{"compound": "RbLuO2", "space_group": "R-3m", "system": "Hf substituting for Lu, 25% Hf", "method": "r2SCAN meta-GGA", "length of lattice vector a [angstrom]": 3.375, "length of lattice vector c [angstrom]": 19.49, "average bond length at the dopant site (6 nearest neighbors) [angstrom]": 2.145, "ΔV_atom/V_atom [%]": -2.041}
{"compound": "zinc-blende Si0.5Ge0.5 (110) surface", "system": "hydrogen-terminated film, 4.0 Å thick", "method": "HSE06@PBE", "theoretical energy gap [eV]": 2.91, "experiment": "Si0.5Ge0.5 (alloy, amorphous): optical gap 1.45 eV (film, hydrogenated a-Si,Ge:H, about 50 at.% Ge, glow discharge, Tauc plot)"}
{"compound": "ordered Sn0.5Ge0.5", "space_group": "P3m1, trigonal", "system": "Vac_Ge^0 (site 2 of 3), Ge-rich environment, 24 atoms per supercell", "method": "PET-OMat-S (machine-learned potential)", "energy of formation [eV]": 0.49}
{"compound": "Se2S7", "space_group": "P1", "method": "PBEsol+D3", "remark": "doubtful", "effective mass of electrons [m₀]": 1.31}
{"compound": "cubic SrF2 (110) surface", "system": "film thickness 10.4 Å", "method": "PW91", "remark": "doubtful: it includes the strain energy of another functional's geometry", "surface energy γ [J m-2]": 0.53, "experiment": "SrF2 (fluorite, Fm-3m): surface energy 0.356 J/m² (controlled cleavage)"}
{"compound": "Al2NP", "space_group": "Cm, monoclinic", "system": "Vac_P^0, -2.25% biaxial strain in the (10-10) plane of the ordered structure, 32-atom supercell, referenced to the pure elements", "method": "MACE-MPA-0 (machine-learned potential)", "energy of formation [eV]": 1.46}
{"compound": "ordered Mg0.875Zn0.125O", "space_group": "P2/m, monoclinic", "system": "Cl_O (site 4 of 4), Cl doping level: 12.5%", "method": "revPBE+D3(BJ)", "theoretical maximum gap around the Fermi energy [eV]": 1.835, "theoretical highest occupied to lowest unoccupied eigenvalue gap [eV]": 0.000}
{"compound": "δ-Ni2Al3", "space_group": "P-3m1, trigonal", "method": "EAM (force field)", "volume [A^3/atom]": 13.4}
{"compound": "wurtzite InN", "space_group": "P63mc", "system": "(10-10) surface, 12.4 Å film", "method": "PET-OMat-S (machine-learned potential)", "surface energy γ [J m-2]": 1.19}
{"compound": "ordered LiFeP0.5As0.5", "space_group": "P4mm, tetragonal", "system": "Se_P, 1 out of 4", "method": "GGA-PBE", "energy of substitution [eV]": 0.44}
{"compound": "Rb3InS3", "space_group": "C2/m, monoclinic", "system": "Vac_In^0, supercell of 28 atoms", "method": "GGA-PBEsol", "cell spin magnetic moment [μB]": 0.999, "highest spin magnetic moment among all atomic sites [μB]": 0.238}
{"compound": "GeSi3C3Sn (11-20) surface", "space_group": "P3m1, trigonal", "system": "film thickness 6.8 Å", "method": "GGA-PBE", "electronic DOS in a window of about ±0.2 eV centered on the Fermi energy [states/eV per atom]": 0.181}
{"compound": "zinc-blende AlN (110) surface", "system": "film thickness 9.3 Å", "method": "HSE06@PBE", "theoretical minimum vertical band gap [eV]": 4.209, "experiment": "AlN (F-43m): smallest direct gap 5.93 eV (film, spectroscopic ellipsometry)"}
{"compound": "ordered Sn0.5Ge0.5S2", "space_group": "P2/m, monoclinic", "system": "atomically thin sheet, 1L nanosheet", "method": "DFT-LDA", "remark": "doubtful: it includes the strain energy of another functional's geometry", "E_f [eV per atom]": -0.38}
{"compound": "ordered Na2Si0.5Ge0.5S3", "space_group": "Cm, monoclinic", "method": "GGA-PBE", "volume [A^3/atom]": 25.2}
{"compound": "CuPt-type GaAs0.5Sb0.5", "method": "GGA-PBEsol", "remark": "doubtful", "electronic DOS in a window of about ±0.2 eV centered on the Fermi energy [states/eV per atom]": 0.023}
{"compound": "MnP2SnS6", "system": "atomically thin sheet", "method": "GGA-PBE", "net magnetic moment μ [μ_B/atom]": 0.50}
{"compound": "LaCu2", "space_group": "P6/mmm", "system": "(11-20) surface, 6.4 Å film", "method": "GGA-PBEsol", "electronic DOS in a window of about ±0.2 eV centered on the Fermi energy [states/eV per atom]": 0.903}
{"compound": "Co4Al3Fe", "space_group": "Im-3m", "system": "neutral Co-on-Al antisite, 32-atom cell, from the pure elements", "method": "GGA-PBE", "energy of formation [eV]": 1.67}
{"compound": "ordered GeZr0.5Ti0.5O3", "space_group": "I4mm, tetragonal", "method": "GGA-PBE", "hole effective mass m_h* harmonically averaged over directions [m₀]": 0.734}
{"compound": "ordered Cd0.4Hg0.2Zn0.4S (11-20) surface", "space_group": "R3m, rhombohedral", "system": "film thickness 6.0 Å", "method": "HSE03", "conduction band minimum below the vacuum level [eV]": 3.85}
{"compound": "TaNb2C3 (001) surface", "space_group": "I4/mmm, tetragonal", "system": "film thickness 6.7 Å", "method": "GGA-PBEsol", "work function φ [eV]": 3.57}
{"compound": "LiCuHgI4", "space_group": "P222", "method": "PBE+D3(BJ)", "theoretical energy gap [eV]": 0.57}
{"compound": "Ge3SnSi2N8", "space_group": "P1", "method": "PET-MAD-S 1.6 (machine-learned potential)", "bulk modulus K [GPa]": 216}